DFT results

crystal; space group; case; observed; theory; cell volume per atom [A^3/atom]
GaAlN2; Pna21; -; -; DFT (r2SCAN); 10.9
monoclinic ordered Sc0.25Al0.75N; Cm, no. 8; -; -; DFT (r2SCAN); 11.3
monoclinic Bi16Zr7GeO40; Cm, no. 8; -; -; r2SCANh; 13.2
MoRu6Al5; Cmmm; -; -; DFT (r2SCAN); 13.5
hexagonal Co2Ge; P6_3/mmc, no. 194; spin polarization neglected; -; DFT (r2SCAN); 11.2
triclinic AgNb8Mo3O30(O2); P1, no. 1; -; -; DFT (r2SCAN); 14.2
Li2Ta4O11; R-3c; -; -; DFT (r2SCAN); 12.0
Sb4As2Se3; P-3m1; -; -; rev-vdW-DF2; 26.1
orthorhombic CuPtSbS3; P2_12_12_1, no. 19; -; -; hybrid DFT (HSE06); 20.3
Zr6FeTe2; P-62m; -; -; DFT (r2SCAN); 21.4
Ba3InAs3; Cmce; -; Ba3InAs3 (Pnma): volume 32.86 Å³/atom (diffraction); r2SCAN+rVV10; 34.2
monoclinic Mg7HgZn16S24; Pm, no. 6; -; -; r2SCANh; 20.7
Sc2Pt5Ga; Pbam; -; -; DFT (r2SCAN); 15.8
monoclinic SnSe2; P2_1/c, no. 14; -; SnSe2 (P-3m1): volume 25.64 Å³/atom (diffraction); r2SCAN+rVV10; 33.3
trigonal Hf3OsCu2; P-3m1, no. 164; -; -; DFT (PBEsol); 16.6
tetragonal ordered Sr1.875Ca0.125CuIrO6; I-4, no. 82; -; -; r2SCAN+U; 12.2